DFT results

1. GdAu₂ (P6/mmm, No. 191): r²SCAN maximum local magnetic moment 7.18 Bohr magnetons, magnetization 1.32 T, magnitude of the spin polarization at the Fermi level 9 %, energetic preference for ferromagnetism over the lowest-lying alternative ordering 12 meV per magnetic atom
2. raspite-type lead tungstate: r²SCAN ΔEf -2.1 eV per atom [experimental value: PbWO4 (I41/a): formation enthalpy -1121 kJ/mol (298 K, Kubaschewski's thermochemical tables)]
3. Hg3Ga4Se9 (C2): r2SCAN+rVV10 magnetic moment per atom 0.0 Bohr magnetons per atom
4. Co₂ZrTl (Fm3̄m, No. 225): r²SCAN maximum local magnetic moment 1.51 Bohr magnetons, magnetization 0.00 T, magnitude of the spin polarization at the Fermi level 0.0 %, energetic preference for ferromagnetism over the lowest-lying alternative ordering -119 meV per magnetic atom
5. AgF (silver fluoride) (C2/c, No. 15): HSE06 calculated min. direct gap 1.62 eV [experimental value: AgF (Fm-3m): smallest direct gap 4.63 eV (single crystal, direct transition at zone centre)]
6. SrPb₂(PF₆)F₅ (P1, No. 1): HSE06 calculated electronic band gap 6.2 eV
7. SrMgMn₃Te₅ (C222₁, No. 20): a study of an altermagnet's splitting in HSE06 (with r2SCAN's k-mesh correction) (remark: from a coarse k-mesh) mean AM spin splitting at the HSE06 level 0.070 eV
8. PdAu₂Bi₃ (P6₃/mcm, No. 193): r²SCAN crystal density 12.64 g/cm³, formation energy with respect to competing phases -16 meV per atom, crystal binding energy relative to isolated atoms 3.08 eV per atom, Fermi-level density of states 0.40 per eV per atom
9. BeBrCl (Ima2, No. 46): HSE06 magnetic moment per atom 0.0 Bohr magnetons per atom
10. Fe(OH)₃·H₂O (Pc, No. 7): r2SCAN+U+rVV10 maximum local magnetic moment 4.00 Bohr magnetons, magnetization 0.00 T, energetic preference for ferromagnetism over the lowest-lying alternative ordering -93 meV per magnetic atom
11. KMg4P3 (R-3m): HSE06 calculated min. direct gap 2.17 eV
12. Bi₂O₂(SeO₃) (Aem2, No. 39): HSE06 calculated electronic band gap 3.9 eV